Calculated properties

hybrid DFT (HSE06) gives CuRh₂Si in Fm3̄m, No. 225 (remark: without LO-TO splitting) a highest-frequency Γ mode without LO–TO splitting of 261 cm-1.
PET-MAD-S 1.6 (machine-learned potential) predicts that GeSi₅C₅Sn in P3m1, No. 156 ((0001)-plane biaxial strain: +0.8%) (remark: without LO-TO splitting) has a highest-frequency Γ mode without LO–TO splitting of 907 cm-1.
DFT-PBEsol predicts that Zn₆STe₅ in C222, No. 21 (remark: without LO-TO splitting) has a highest-frequency Γ mode without LO–TO splitting of 276 cm-1.
DFT (LDA) gives TiAs (titanium arsenide) in P6̄m2, No. 187 ((0001)-plane biaxial strain: -3%) (remark: without LO-TO splitting) a highest-frequency Γ mode without LO–TO splitting of 312 cm-1.
DFT-PBEsol gives Pb4Zr3O10 in I4/mmm (on the lattice of Ba4Zr3O10) (remark: without LO-TO splitting) a highest-frequency Γ mode without LO–TO splitting of 654 cm-1.
DFT (r2SCAN) gives In₅As₃SO₂ in Pmm2, No. 25 (uniaxially strained by +1.6% along [100], zero transverse strain) (remark: without LO-TO splitting) a highest-frequency Γ mode without LO–TO splitting of 506 cm-1.
PET-OMat-S (machine-learned potential) predicts that AlGa₄ScP₆ in P3m1, No. 156 (remark: without LO-TO splitting) has a highest-frequency Γ mode without LO–TO splitting of 439 cm-1.
DFT (r2SCAN) predicts that GaCdRhIr in F4̄3m, No. 216 (remark: without LO-TO splitting) has a highest-frequency Γ mode without LO–TO splitting of 210 cm-1.
rVV10 gives ordered TiSSe₀.₅Te₀.₅ in P3m1, No. 156 (remark: without LO-TO splitting) a highest-frequency Γ mode without LO–TO splitting of 347 cm-1.
DFT (r2SCAN) predicts that B₅Bi₂As₂Sb in R3m, No. 160 ((0001)-plane biaxial strain: +2%) (remark: without LO-TO splitting) has a highest-frequency Γ mode without LO–TO splitting of 653 cm-1.
Stillinger-Weber (force field) gives CdHgSeTe in R3m (+3% biaxial strain in the (0001) plane, other dimensions held) (remark: without LO-TO splitting) a highest-frequency Γ mode without LO–TO splitting of 226 cm-1.
DFT-PBEsol predicts that AlGaNP in P3m1, No. 156 (remark: without LO-TO splitting) has a highest-frequency Γ mode without LO–TO splitting of 704 cm-1.
DFT-PBEsol predicts that LaIrSb2 in P4/nmm (remark: without LO-TO splitting) has a highest-frequency Γ mode without LO–TO splitting of 185 cm-1.
hybrid DFT (HSE06) predicts that CuYP₂ in I4̄m2, No. 119 (remark: without LO-TO splitting) has a highest-frequency Γ mode without LO–TO splitting of 448 cm-1.
DFT (LDA) predicts that CO₂ (carbon dioxide) in P4₂/mnm, No. 136 (6 GPa) (remark: without LO-TO splitting) has a highest-frequency Γ mode without LO–TO splitting of 2398 cm-1. In the lab, CO2 (alpha-CO2 (cubic), Pa-3) shows a highest zone-centre phonon of 2344 cm⁻¹ (film, 65 K, infrared transmission spectroscopy).
DFT-PBEsol predicts that ordered Mg₀.₅Hg₀.₅O in Pmmn, No. 59 (remark: doubtful: two programs disagree under PBEsol; without LO-TO splitting) has a highest-frequency Γ mode without LO–TO splitting of 577 cm-1.
PET-OMAD-S (machine-learned potential) gives CuRu in P4/mmm, No. 123 (remark: without LO-TO splitting) a highest-frequency Γ mode without LO–TO splitting of 248 cm-1.
PET-OMat-S (machine-learned potential) predicts that W₃Ta₂Hf in P3̄m1, No. 164 (remark: without LO-TO splitting) has a highest-frequency Γ mode without LO–TO splitting of 182 cm-1.
MACE-MPA-0 (machine-learned potential) predicts that InAg₂Au in I4/mmm, No. 139 (remark: without LO-TO splitting) has a highest-frequency Γ mode without LO–TO splitting of 132 cm-1.
MACE-MPA-0 (machine-learned potential) gives ordered In₀.₂Al₀.₈P₀.₂Sb₀.₈ in R3m, No. 160 (at the lattice parameters of GaAl₄PSb₄) (remark: without LO-TO splitting) a highest-frequency Γ mode without LO–TO splitting of 397 cm-1.
DFT-PBEsol predicts that ordered NaTaSe₀.₅S₁.₅ in P3m1, No. 156 (remark: without LO-TO splitting) has a highest-frequency Γ mode without LO–TO splitting of 384 cm-1.
DFT-PBEsol gives GaZrSc₂ in P4/mmm, No. 123 (remark: without LO-TO splitting) a highest-frequency Γ mode without LO–TO splitting of 212 cm-1.
DFT-PBEsol gives Tl2LiIrCl6 in I4/m (remark: without LO-TO splitting) a highest-frequency Γ mode without LO–TO splitting of 336 cm-1.
PET-OMat-S (machine-learned potential) predicts that NiYB₂ in Amm2, No. 38 (remark: without LO-TO splitting) has a highest-frequency Γ mode without LO–TO splitting of 988 cm-1.
CHGNet 0.3.0 (machine-learned potential) predicts that Cr₃Ge in Pm3̄n, No. 223 ((111)-plane biaxial strain: -3%) (remark: without LO-TO splitting) has a highest-frequency Γ mode without LO–TO splitting of 205 cm-1.
PET-OMAD-S (machine-learned potential) predicts that AgPdY₂ in Fm3̄m, No. 225 (remark: without LO-TO splitting) has a highest-frequency Γ mode without LO–TO splitting of 167 cm-1.
rev-vdW-DF2 predicts that ordered In₀.₈Ga₀.₂As in I4̄, No. 82 (remark: without LO-TO splitting) has a highest-frequency Γ mode without LO–TO splitting of 230 cm-1. When In0.8Ga0.2As (alloy, F-43m) is measured, the highest zone-centre phonon is 250 cm⁻¹ (far-infrared reflectivity).
DFT (r2SCAN) predicts that ZnBa₂H₆ in P3̄m1, No. 164 ((0001)-plane biaxial strain: +1.2%) (remark: without LO-TO splitting) has a highest-frequency Γ mode without LO–TO splitting of 1208 cm-1.
DFT-PBEsol gives HgLuOS in Cmme, No. 67 (remark: without LO-TO splitting) a highest-frequency Γ mode without LO–TO splitting of 522 cm-1.
DFT-PBEsol gives HfSnSi₂O₈ in Cmm2, No. 35 (remark: without LO-TO splitting) a highest-frequency Γ mode without LO–TO splitting of 865 cm-1.
DFT (r2SCAN) predicts that ordered Cd₀.₇₅Zn₀.₂₅S₀.₇₅Te₀.₂₅ in P3m1, No. 156 ((0001)-plane biaxial strain: -3%) (remark: without LO-TO splitting) has a highest-frequency Γ mode without LO–TO splitting of 328 cm-1.
DFT (r2SCAN) gives PbCs₂Br₆ in Fm3̄m, No. 225 (remark: without LO-TO splitting) a highest-frequency Γ mode without LO–TO splitting of 169 cm-1.